Calculated properties

Within HISS, a sheet of MoTe2 in P-6m2 (4 layers) is found to have a calculated direct gap E$_g$,dir of 1.451 eV. In the lab, bulk MoTe2 (P63/mmc) shows a smallest direct gap of 1.06 eV (spectroscopic ellipsometry).